Relaxed structures from a DFT study of Br on O's site in YOF (R-3m)

They can include metastable forms and reference structures, such as a clean host or a free molecule. Learned potentials proposed many of the starting structures, and made any amorphous part.

A periodic cell (BrF22O21Y22, charge -2, net moment 1 μB), relaxed in HSE06:
66
Lattice="7.5924 -6.5752 0 -7.5924 -2.1917 6.2998 -1.8981 -7.6711 -6.2998" pbc="T T T"
F 0.178 -8.929 -5.724
Y 3.481 -12.97 -4.635
Y 1.887 -9.805 -4.572
Br -1.832 -7.716 -4.449
O 0.138 -11.015 -4.025
O 3.728 -10.91 -3.984
O 1.983 -7.68 -4.016
O -3.774 -6.578 -2.365
O 5.678 -9.886 -2.283
O -5.679 -9.823 -2.3
O 1.844 -9.818 -2.3
O -1.895 -9.722 -2.306
O -0.085 -6.582 -2.302
O 0.069 -13.245 -2.18
Y -3.702 -11.034 -1.8
Y -0.08 -11.01 -1.789
Y -5.646 -7.683 -1.751
Y 0.048 -4.384 -1.791
Y 3.749 -10.935 -1.721
Y 5.731 -7.692 -1.662
Y 1.891 -7.631 -1.743
Y -1.913 -7.647 -1.568
F -5.57 -12.033 -0.744
F 1.914 -12.027 -0.73
F -3.77 -8.765 -0.66
F 3.715 -8.81 -0.737
F -1.986 -5.489 -0.654
F 1.894 -5.513 -0.66
F -1.891 -11.932 -0.63
F -0.023 -8.724 -0.645
F -0.057 -2.305 -0.581
F -7.496 -8.744 -0.536
F -1.994 -14.026 0.631
F 5.455 -7.705 0.629
F -5.524 -7.55 0.618
F -0.018 -4.595 0.564
F 3.72 -4.314 0.612
F -3.76 -10.917 0.717
F 0.038 -10.929 0.669
F -1.906 -7.689 0.718
F 1.884 -7.692 0.688
F -3.867 -4.361 0.673
Y 3.751 -8.744 1.739
Y -1.936 -12.014 1.755
Y 0.025 -8.849 1.791
Y -3.749 -8.724 1.826
Y -7.182 -8.479 1.777
Y -5.623 -5.44 1.794
Y -0.002 -2.72 1.809
Y -1.805 -5.499 1.862
Y 1.737 -5.515 1.87
O -1.871 -9.857 2.346
O 1.909 -9.855 2.342
O -0.022 -6.771 2.327
O -3.727 -6.529 2.312
O 3.714 -6.524 2.298
O -7.609 -6.415 2.259
O -2.056 -3.318 2.257
O -3.724 -8.805 4.057
O 0.031 -8.801 4.117
O -1.969 -5.585 4.099
O -5.693 -5.384 4.064
Y -3.87 -6.607 4.543
Y -0.014 -6.485 4.576
Y -5.641 -3.24 4.633
F -1.927 -7.689 5.679

A periodic cell (BrF22O21Y22, charge -3), relaxed in HSE06 with forces of up to 0.11 eV/Å left:
66
Lattice="7.5924 -6.5752 0 -7.5924 -2.1917 6.2998 -1.8981 -7.6711 -6.2998" pbc="T T T"
F 0.206 -8.882 -5.734
Y 3.489 -12.97 -4.635
Y 1.886 -9.813 -4.582
Br -1.813 -7.701 -4.455
O 0.116 -11.001 -4.048
O 3.726 -10.917 -3.984
O 1.992 -7.724 -4.034
O -3.78 -6.58 -2.371
O 5.676 -9.898 -2.271
O -5.679 -9.817 -2.307
O 1.838 -9.824 -2.309
O -1.914 -9.724 -2.314
O -0.132 -6.601 -2.28
O 0.071 -13.23 -2.196
Y -3.708 -11.054 -1.796
Y -0.077 -10.995 -1.797
Y -5.65 -7.679 -1.759
Y 1.895 -7.569 -1.78
Y 0.118 -4.413 -1.825
Y 3.743 -10.924 -1.714
Y 5.752 -7.712 -1.659
Y -1.929 -7.653 -1.554
F -5.558 -12.03 -0.737
F 1.906 -12.028 -0.747
F -3.785 -8.768 -0.665
F 3.706 -8.805 -0.735
F -0.031 -8.732 -0.654
F -1.887 -11.934 -0.643
F -2.025 -5.51 -0.624
F 1.896 -5.514 -0.596
F -0.028 -2.296 -0.575
F -7.486 -8.71 -0.546
F -2.001 -14.014 0.621
F 0.024 -10.92 0.65
F 5.487 -7.77 0.647
F -5.511 -7.539 0.592
F -0.033 -4.587 0.554
F 3.731 -4.318 0.608
F -3.75 -10.921 0.706
F -1.902 -7.711 0.721
F 1.877 -7.701 0.689
F -3.896 -4.344 0.664
Y 3.732 -8.76 1.73
Y -1.946 -12.002 1.764
Y 0.021 -8.86 1.786
Y -7.14 -8.457 1.814
Y -5.618 -5.494 1.835
Y -0.036 -2.718 1.804
Y -3.794 -8.689 1.866
Y -1.786 -5.504 1.86
Y 1.732 -5.507 1.864
O -7.643 -6.39 2.238
O 1.898 -9.855 2.345
O -0.01 -6.775 2.323
O -3.673 -6.495 2.289
O 3.717 -6.527 2.282
O -2.077 -3.337 2.268
O -1.868 -9.859 2.357
O -3.672 -8.825 4.092
O 0.033 -8.788 4.12
O -1.967 -5.606 4.109
O -5.677 -5.327 4.097
Y -3.918 -6.637 4.516
Y -0.015 -6.482 4.577
Y -5.642 -3.216 4.636
F -1.906 -7.72 5.711

A periodic cell (BrF22O21Y22, net moment 1 μB), relaxed in HSE06 with forces of up to 0.16 eV/Å left:
66
Lattice="7.5924 -6.5752 0 -7.5924 -2.1917 6.2998 -1.8981 -7.6711 -6.2998" pbc="T T T"
F 0.232 -8.76 -5.704
Y 3.45 -12.945 -4.622
Y 1.88 -9.768 -4.567
Br -1.91 -7.75 -4.438
O 0.091 -10.995 -4.035
O 3.74 -10.886 -4.016
O -3.786 -6.567 -2.373
O -0.037 -6.564 -2.372
O 5.7 -9.876 -2.307
O -5.678 -9.828 -2.294
O -1.904 -9.771 -2.321
O 1.844 -9.819 -2.326
O 0.025 -13.19 -2.235
Y -3.759 -10.992 -1.761
Y -0.045 -10.976 -1.776
Y -5.669 -7.665 -1.755
Y 0.005 -4.377 -1.776
Y 3.769 -10.935 -1.746
Y 1.896 -7.662 -1.725
Y 5.709 -7.685 -1.681
Y -1.902 -7.65 -1.596
F -5.598 -12.055 -0.739
F -1.906 -11.956 -0.682
F 1.909 -12.014 -0.731
F 3.704 -8.825 -0.75
F -3.766 -8.747 -0.675
F -0.021 -8.728 -0.667
F -1.959 -5.494 -0.697
F 1.879 -5.507 -0.735
F -7.533 -8.719 -0.633
F 0.003 -2.288 -0.585
F 5.46 -7.75 0.601
F -5.559 -7.57 0.647
F -0.036 -4.603 0.58
F 3.673 -4.318 0.626
F -1.855 -14.052 0.659
F -3.772 -10.911 0.71
F 0.026 -10.942 0.676
F -1.894 -7.671 0.707
F 1.881 -7.674 0.687
F -3.817 -4.388 0.674
Y -1.89 -12.026 1.733
Y 3.766 -8.75 1.738
Y -7.27 -8.545 1.664
Y -5.63 -5.395 1.743
Y -3.703 -8.76 1.783
Y 0.024 -8.814 1.788
Y -1.878 -5.529 1.828
Y 1.773 -5.524 1.819
Y -0.028 -2.711 1.773
O -1.86 -9.863 2.327
O -5.608 -9.766 2.312
O 1.909 -9.845 2.326
O -0.026 -6.709 2.339
O -3.796 -6.578 2.324
O -7.509 -6.491 2.281
O 3.708 -6.533 2.296
O -2.035 -3.352 2.289
O -3.751 -8.773 4.038
O -5.687 -5.449 4.019
O 0.019 -8.801 4.097
O -1.924 -5.548 4.055
Y -3.817 -6.577 4.565
Y -0.001 -6.542 4.591
Y -5.654 -3.274 4.609
F -1.907 -7.648 5.693

A periodic cell (BrF22O21Y22, charge +1), relaxed in DD-RSH-CAM with forces of up to 0.11 eV/Å left:
66
Lattice="7.5924 -6.5752 0 -7.5924 -2.1917 6.2998 -1.8981 -7.6711 -6.2998" pbc="T T T"
F 0.179 -8.861 -5.697
Y 3.446 -12.906 -4.601
Y 1.846 -9.78 -4.557
Br -1.904 -7.658 -4.446
O -0.035 -11.066 -4.002
O 3.716 -10.869 -4.004
O -1.908 -9.816 -2.37
O -3.803 -6.559 -2.357
O -0.022 -6.561 -2.359
O -0.014 -13.181 -2.269
O 5.697 -9.887 -2.308
O -5.665 -9.831 -2.305
O 1.822 -9.823 -2.336
Y -5.68 -7.657 -1.758
Y 0.008 -4.384 -1.765
Y -3.788 -10.966 -1.718
Y -0.019 -10.954 -1.742
Y 3.771 -10.932 -1.741
Y 1.894 -7.662 -1.723
Y 5.699 -7.696 -1.687
Y -1.901 -7.662 -1.591
F 3.696 -8.828 -0.753
F -5.596 -12.052 -0.739
F 1.903 -12.006 -0.728
F -1.897 -11.919 -0.734
F -3.751 -8.75 -0.688
F -0.04 -8.728 -0.675
F -1.944 -5.516 -0.687
F 1.875 -5.511 -0.711
F -7.511 -8.737 -0.611
F 0.014 -2.301 -0.623
F -1.876 -13.989 0.622
F 5.537 -7.897 0.609
F -5.556 -7.57 0.644
F -3.775 -10.914 0.716
F 0.026 -10.923 0.695
F -1.897 -7.682 0.713
F 1.885 -7.696 0.7
F -0.039 -4.563 0.673
F -3.802 -4.385 0.703
F 3.663 -4.303 0.655
Y -1.891 -12.014 1.734
Y 3.802 -8.784 1.746
Y -7.244 -8.523 1.68
Y -0.04 -2.6 1.692
Y -3.706 -8.776 1.788
Y 0.029 -8.795 1.802
Y -1.931 -5.571 1.797
Y 1.828 -5.574 1.769
Y -5.638 -5.389 1.753
O -1.856 -9.855 2.333
O -5.616 -9.783 2.3
O 1.919 -9.841 2.332
O -3.799 -6.588 2.329
O -0.02 -6.635 2.342
O 3.734 -6.55 2.276
O -7.503 -6.487 2.291
O -1.921 -3.418 2.33
O -3.76 -8.774 4.037
O -5.672 -5.46 4.021
O -1.877 -5.534 4.039
O 0.02 -8.794 4.091
Y -3.803 -6.574 4.566
Y 0.001 -6.589 4.62
Y -5.652 -3.289 4.605
F -1.939 -7.675 5.727

A periodic cell (BrF22O21Y22, net moment 1 μB), relaxed in DD-RSH-CAM with forces of up to 0.13 eV/Å left:
66
Lattice="7.5924 -6.5752 0 -7.5924 -2.1917 6.2998 -1.8981 -7.6711 -6.2998" pbc="T T T"
F 0.28 -8.707 -5.726
Y 3.46 -12.904 -4.613
Y 1.867 -9.756 -4.572
Br -1.915 -7.746 -4.457
O 0.069 -10.984 -4.056
O 3.73 -10.861 -4.008
O -0.033 -6.561 -2.37
O -3.793 -6.55 -2.371
O 0.031 -13.187 -2.262
O 5.705 -9.878 -2.306
O -5.683 -9.815 -2.299
O -1.923 -9.778 -2.321
O 1.831 -9.813 -2.335
Y -0.052 -10.969 -1.792
Y -5.667 -7.658 -1.766
Y 0.009 -4.378 -1.78
Y -3.77 -11.001 -1.75
Y 3.764 -10.926 -1.736
Y 1.892 -7.661 -1.725
Y 5.713 -7.688 -1.68
Y -1.905 -7.651 -1.586
F -5.602 -12.055 -0.754
F 3.685 -8.818 -0.764
F 1.904 -12.012 -0.742
F -1.898 -11.946 -0.687
F -3.765 -8.732 -0.678
F -0.033 -8.722 -0.673
F -1.961 -5.508 -0.701
F 1.882 -5.507 -0.736
F -7.532 -8.688 -0.635
F 0.06 -2.311 -0.601
F -1.893 -14.028 0.643
F 5.524 -7.929 0.582
F -5.568 -7.571 0.645
F -0.047 -4.601 0.581
F 3.691 -4.302 0.626
F -3.771 -10.904 0.707
F 0.028 -10.935 0.68
F -1.896 -7.677 0.708
F 1.878 -7.679 0.688
F -3.833 -4.387 0.663
Y -1.887 -12.02 1.73
Y 3.771 -8.76 1.736
Y -7.266 -8.551 1.658
Y -5.628 -5.398 1.737
Y -3.699 -8.763 1.783
Y 0.031 -8.818 1.788
Y -1.878 -5.552 1.839
Y 1.779 -5.524 1.805
Y -0.072 -2.716 1.767
O -1.857 -9.864 2.325
O -5.604 -9.757 2.313
O 1.913 -9.849 2.323
O -0.016 -6.714 2.336
O -3.792 -6.584 2.321
O -7.51 -6.499 2.272
O 3.734 -6.53 2.266
O -2.058 -3.395 2.319
O -3.748 -8.776 4.033
O -5.677 -5.461 4.002
O 0.023 -8.807 4.095
O -1.915 -5.579 4.073
Y -3.819 -6.586 4.564
Y 0.012 -6.553 4.589
Y -5.651 -3.282 4.605
F -1.931 -7.707 5.73

A periodic cell (BrF22O21Y22, charge -1), relaxed in DD-RSH-CAM with forces of up to 0.19 eV/Å left:
66
Lattice="7.5924 -6.5752 0 -7.5924 -2.1917 6.2998 -1.8981 -7.6711 -6.2998" pbc="T T T"
Y 3.445 -12.941 -4.627
Y 1.898 -9.75 -4.578
Br -1.914 -7.766 -4.471
O 0.127 -10.962 -4.075
O 3.743 -10.883 -4.023
O -3.78 -6.554 -2.377
O -0.044 -6.555 -2.378
O 5.699 -9.869 -2.31
O -5.68 -9.821 -2.304
O 1.84 -9.805 -2.343
O -1.912 -9.718 -2.296
O 0.082 -13.207 -2.214
Y -3.715 -11.027 -1.803
Y -0.096 -10.997 -1.823
Y -5.643 -7.672 -1.757
Y 0.002 -4.37 -1.778
Y 3.752 -10.929 -1.746
Y 1.886 -7.662 -1.726
Y 5.725 -7.671 -1.681
Y -1.902 -7.628 -1.586
F 3.685 -8.827 -0.777
F 1.871 -5.507 -0.767
F -5.591 -12.049 -0.749
F 1.921 -12.008 -0.736
F -3.763 -8.712 -0.656
F -0.023 -8.696 -0.66
F -1.964 -5.482 -0.706
F -1.909 -11.943 -0.633
F -7.514 -8.706 -0.633
F 0.002 -2.311 -0.571
F -7.295 -10.893 0.57
F 5.409 -7.745 0.563
F -0.031 -4.614 0.561
F 3.694 -4.317 0.605
F -1.834 -14.03 0.652
F -3.768 -10.894 0.721
F 0.027 -10.942 0.675
F -1.9 -7.66 0.704
F 1.886 -7.669 0.678
F -5.579 -7.563 0.652
F -3.849 -4.373 0.653
Y -1.89 -12.018 1.738
Y 3.749 -8.733 1.732
Y -7.284 -8.537 1.656
Y -5.62 -5.393 1.734
Y 0.031 -8.836 1.782
Y -3.703 -8.746 1.782
Y -0.037 -2.769 1.819
Y -1.833 -5.516 1.862
Y 1.741 -5.499 1.853
O -1.862 -9.855 2.321
O 1.913 -9.848 2.321
O -5.612 -9.743 2.313
O -0.018 -6.761 2.326
O -3.8 -6.574 2.319
O -7.507 -6.484 2.28
O 3.713 -6.521 2.294
O -2.082 -3.338 2.261
O -3.742 -8.777 4.035
O -5.694 -5.437 4.015
O 0.028 -8.814 4.095
O -1.97 -5.586 4.079
Y -3.84 -6.584 4.562
Y 0.006 -6.472 4.558
Y -5.644 -3.26 4.607
F -1.907 -7.655 5.706

A periodic cell (BrF22O21Y22, charge -2, net moment 1 μB), relaxed in DD-RSH-CAM with forces of up to 0.11 eV/Å left:
66
Lattice="7.5924 -6.5752 0 -7.5924 -2.1917 6.2998 -1.8981 -7.6711 -6.2998" pbc="T T T"
F 0.194 -8.937 -5.739
Y 3.473 -12.966 -4.636
Y 1.882 -9.803 -4.574
Br -1.83 -7.715 -4.464
O 0.138 -11.019 -4.024
O 3.72 -10.91 -3.986
O 1.986 -7.679 -4.014
O -3.778 -6.578 -2.363
O 5.675 -9.886 -2.286
O -5.68 -9.818 -2.303
O 1.843 -9.816 -2.302
O -1.895 -9.722 -2.301
O -0.084 -6.578 -2.298
O 0.07 -13.249 -2.181
Y -3.702 -11.038 -1.798
Y -0.081 -11.014 -1.788
Y 0.049 -4.381 -1.788
Y 3.747 -10.934 -1.72
Y -5.648 -7.682 -1.748
Y 5.729 -7.691 -1.661
Y 1.894 -7.633 -1.74
Y -1.911 -7.649 -1.556
F -5.565 -12.032 -0.748
F 1.916 -12.027 -0.734
F -3.768 -8.757 -0.658
F 3.711 -8.814 -0.744
F -1.99 -5.495 -0.655
F 1.896 -5.513 -0.663
F -1.891 -11.925 -0.627
F -0.026 -8.718 -0.641
F -0.063 -2.314 -0.583
F -7.484 -8.745 -0.531
F -2.002 -14.01 0.621
F 5.436 -7.705 0.617
F -5.526 -7.549 0.62
F -0.019 -4.594 0.565
F 3.729 -4.313 0.611
F -3.758 -10.917 0.724
F 0.039 -10.924 0.673
F -1.909 -7.692 0.719
F 1.888 -7.696 0.69
F -3.876 -4.359 0.67
Y 3.755 -8.745 1.736
Y -1.936 -12.015 1.753
Y 0.026 -8.849 1.792
Y -3.746 -8.723 1.828
Y -7.169 -8.473 1.782
Y -5.62 -5.436 1.794
Y -0.003 -2.73 1.812
Y -1.804 -5.503 1.865
Y 1.734 -5.519 1.872
O -1.869 -9.858 2.346
O 1.911 -9.852 2.341
O -0.02 -6.777 2.328
O -3.726 -6.529 2.315
O 3.716 -6.52 2.3
O -7.608 -6.414 2.262
O -2.056 -3.321 2.258
O -3.723 -8.804 4.055
O 0.033 -8.807 4.117
O -1.971 -5.588 4.097
O -5.691 -5.383 4.063
Y -3.868 -6.606 4.546
Y -0.016 -6.482 4.575
Y -5.636 -3.241 4.633
F -1.933 -7.689 5.684

A periodic cell (BrF22O21Y22, charge -3), relaxed in DD-RSH-CAM with forces of up to 0.16 eV/Å left:
66
Lattice="7.5924 -6.5752 0 -7.5924 -2.1917 6.2998 -1.8981 -7.6711 -6.2998" pbc="T T T"
F 0.228 -8.911 -5.755
Y 3.482 -12.965 -4.635
Y 1.893 -9.821 -4.585
Br -1.799 -7.706 -4.481
O 0.12 -11.008 -4.047
O 3.722 -10.917 -3.979
O 1.994 -7.728 -4.034
O -3.778 -6.582 -2.373
O 5.671 -9.902 -2.274
O -5.677 -9.81 -2.315
O 1.833 -9.82 -2.312
O -1.913 -9.723 -2.313
O -0.133 -6.597 -2.27
O 0.069 -13.237 -2.195
Y -3.707 -11.054 -1.796
Y -0.076 -10.994 -1.798
Y -5.641 -7.677 -1.756
Y 1.894 -7.571 -1.775
Y 0.119 -4.411 -1.823
Y 3.738 -10.928 -1.712
Y 5.753 -7.718 -1.654
Y -1.931 -7.651 -1.542
F 1.905 -12.031 -0.762
F -5.543 -12.022 -0.748
F -3.78 -8.755 -0.662
F 3.7 -8.811 -0.746
F -1.886 -11.919 -0.645
F -0.045 -8.722 -0.648
F -2.042 -5.524 -0.609
F 1.9 -5.512 -0.593
F -0.041 -2.313 -0.572
F -7.463 -8.712 -0.533
F -2.027 -13.986 0.604
F 0.024 -10.914 0.647
F 5.457 -7.767 0.633
F -5.514 -7.535 0.598
F -0.031 -4.588 0.556
F 3.746 -4.31 0.599
F -3.746 -10.923 0.712
F -1.906 -7.715 0.726
F 1.878 -7.705 0.692
F -3.921 -4.334 0.66
Y 3.727 -8.758 1.725
Y -1.952 -11.998 1.763
Y 0.021 -8.869 1.783
Y -7.127 -8.447 1.831
Y -5.615 -5.488 1.837
Y -0.032 -2.727 1.813
Y -3.789 -8.689 1.868
Y -1.782 -5.508 1.861
Y 1.733 -5.514 1.866
O -7.644 -6.384 2.239
O 1.897 -9.855 2.347
O -0.009 -6.782 2.326
O -3.669 -6.49 2.292
O 3.712 -6.52 2.283
O -2.079 -3.339 2.263
O -1.865 -9.859 2.362
O -3.67 -8.828 4.088
O 0.036 -8.794 4.121
O -1.963 -5.609 4.106
O -5.674 -5.322 4.098
Y -3.914 -6.637 4.52
Y -0.016 -6.484 4.584
Y -5.632 -3.208 4.636
F -1.911 -7.726 5.717

A periodic cell (BrF22O21Y22, net moment 1 μB), relaxed in DD-RSH-CAM with forces of up to 0.26 eV/Å left:
66
Lattice="7.5924 -6.5752 0 -7.5924 -2.1917 6.2998 -1.8981 -7.6711 -6.2998" pbc="T T T"
F 0.264 -8.754 -5.722
Y 3.446 -12.944 -4.621
Y 1.876 -9.765 -4.568
Br -1.909 -7.746 -4.459
O 0.085 -11 -4.037
O 3.731 -10.888 -4.018
O -3.791 -6.565 -2.37
O -0.035 -6.559 -2.368
O 5.699 -9.88 -2.309
O -5.677 -9.823 -2.297
O -1.906 -9.779 -2.316
O 1.84 -9.814 -2.33
O 0.025 -13.191 -2.236
Y -3.764 -10.993 -1.757
Y -0.041 -10.976 -1.774
Y -5.669 -7.664 -1.754
Y 0.007 -4.376 -1.774
Y 3.765 -10.936 -1.746
Y 1.895 -7.661 -1.723
Y 5.709 -7.685 -1.68
Y -1.903 -7.653 -1.586
F 3.694 -8.832 -0.763
F -5.591 -12.058 -0.745
F 1.909 -12.015 -0.733
F -1.906 -11.947 -0.682
F -3.762 -8.739 -0.672
F -0.027 -8.72 -0.665
F -1.96 -5.504 -0.699
F 1.879 -5.509 -0.742
F -7.522 -8.711 -0.628
F 0.001 -2.302 -0.583
F -1.851 -14.028 0.648
F 5.433 -7.756 0.581
F -0.035 -4.597 0.586
F 3.684 -4.323 0.627
F -3.771 -10.908 0.717
F 0.026 -10.939 0.682
F -1.898 -7.672 0.708
F 1.882 -7.676 0.689
F -5.569 -7.572 0.654
F -3.827 -4.389 0.674
Y -1.89 -12.026 1.733
Y 3.77 -8.75 1.735
Y -7.27 -8.543 1.664
Y -5.627 -5.392 1.746
Y -3.701 -8.761 1.787
Y 0.027 -8.817 1.793
Y -1.882 -5.538 1.834
Y 1.775 -5.533 1.823
Y -0.031 -2.711 1.775
O -1.859 -9.863 2.326
O -5.608 -9.759 2.312
O 1.912 -9.844 2.326
O -0.025 -6.714 2.341
O -3.796 -6.58 2.327
O -7.502 -6.494 2.282
O 3.708 -6.529 2.297
O -2.03 -3.358 2.289
O -3.748 -8.773 4.038
O -5.684 -5.447 4.019
O 0.021 -8.805 4.099
O -1.925 -5.551 4.056
Y -3.818 -6.578 4.569
Y -0.002 -6.545 4.595
Y -5.649 -3.272 4.61
F -1.913 -7.643 5.701
